Computed values

| Crystal | Symmetry | Theory | Result | measured |
|---|---|---|---|---|
| tetragonal CsMnP | P4/nmm, no. 129 | r2SCAN | volume 27.6 A^3/atom | volume = 26.67 Å³/atom (diffraction) |
| monazite-(Nd) (neodymium(III) phosphate) | - | r2SCAN | elastic shear modulus 62 GPa; modulus of elasticity 160 GPa | shear modulus = 61 GPa (polycrystal), Young's modulus = 157 GPa (monazite) |